WS2, 2D form, two monolayers stacked with a 180° twist, sulfur above sulfur by LDA => electron affinity χ 4.08 eV
InAlAsP (Pmm2) by PBE => theoretical density 4.140 g/cm^3, average nearest-neighbour interatomic distance 2.476 Å, lattice constant a 4.109 Å, b lattice parameter 4.137 Å, c 5.844 Å, mean nearest-neighbour (NN) distance of phosphorus for a coordination number of 4 2.499 Å
zinc blende GaAs (F-43m) by r2SCAN => atomic volume 22.7 Å³ per atom; vs lab value: volume = 22.59 Å³/atom (diffraction)
CdHgZn2Se4 (P3m1), 1:1 superlattice by PBE => highest zone-center phonon frequency of the computed cell 216.6 cm⁻¹